DFT results

Q: What does DFT-r2SCAN give for BaWO4 (I41/amd)?
A: The length of lattice vector a is 8.029 Å, the c lattice constant is 7.180 Å, the mass density is 5.528 g/cc and the average nearest-neighbour interatomic distance is 1.934 Å.
Measurements on BaWO4 (tetragonal, I41/a) find a density of 6.4 g/cm³.

Q: What does r2SCAN+D3(BJ) give for trigonal MoVS2Se2 (No. 156) (at 1 gigapascals) (remark: without LO-TO splitting)?
A: The highest Γ-point phonon frequency is 441 cm^-1.

Task: estimate the DFT (LDA) result for tetragonal Ca3Al2O6 (tricalcium aluminate) (No. 139) (remark: doubtful: it includes the strain energy of another functional's geometry).
Answer: heat of formation -3.42 eV per atom
In the lab, Ca3Al2O6 (Pa-3) shows a formation enthalpy of -3561 kJ/mol (298 K).

Q: What does rVV10 give for monoclinic SrCaI3Br (No. 12)?
A: The bulk modulus K is 15 GPa.

Q: What does DFT-r2SCAN give for orthorhombic TiO2 (titanium dioxide) (No. 33) (lattice parameters set to GeO2 values)?
A: The calculated minimum vertical band gap is 4.421 eV.
Measurements on unstrained TiO2 (anatase, I41/amd) find a smallest direct gap of 3.5 eV.

Q: What does PET-OMAD-S (machine-learned potential) give for rhombohedral ZnCN2 (zinc cyanamide) (No. 166)?
A: The average volume per atom is 10.5 Å³/atom.
Experiment gives ZnCN2 (I-42d) a volume of 13.16 Å³/atom (293 K, diffraction).

Q: What does PBEsol+D3(BJ) give for orthorhombic PF3 (phosphorus trifluoride) (No. 40) (at 0.5 gigapascals)?
A: The calculated minimum vertical band gap is 5.507 eV.

Task: estimate the DFT-r2SCAN result for indium vanadate-V.
Answer: average volume per atom 11.0 Å³/atom
When InVO4 (Cmcm) is measured, the volume is 13.53 Å³/atom (diffraction).

Task: estimate the SG4 result for orthorhombic Sc2TiN (No. 71) (lattice parameters set to Sc2ZrN values).
Answer: D(E) averaged from about 0.2 eV below to about 0.2 eV above E_F 0.915 states/eV per atom and avg. Fermi velocity v_F 2.125 10⁵ m/s

Task: estimate the PET-OMAD-S (machine-learned potential) result for tetragonal LaRuGa5 (No. 123).
Answer: bulk modulus K 88 GPa

Task: estimate the DFT-PBEsol result for orthorhombic RbPtH2 (No. 63).
Answer: lowest zone-center optical phonon frequency (negative if imaginary) 10.92 cm^-1

Q: What does PET-OMat-S (machine-learned potential) give for rhombohedral Lu3S2 (No. 166) (remark: without LO-TO splitting)?
A: The highest Γ-point phonon frequency is 286 cm^-1.

Task: estimate the DFT (LDA) result for trigonal Ti2CN4 (No. 164).
Answer: heat of formation -1.12 eV per atom

Task: estimate the DFT-r2SCAN result for triclinic LiAgHgSiSe3Te (No. 1).
Answer: lowest zone-center optical phonon frequency (negative if imaginary) 21.81 cm^-1

Q: What does DFT-r2SCAN give for TaTiFe4 (F-43m) (remark: doubtful)?
A: The mass density is 9.435 g/cc, the average nearest-neighbour interatomic distance is 2.552 Å, the length of lattice vector a is 6.828 Å and the mean Ta-site bond distance (CN = 16) is 2.862 Å.

Task: estimate the HISS result for gamma'-molybdenum monocarbide (No. 194).
Answer: lowest zone-center optical phonon frequency (negative if imaginary) 161.1 cm^-1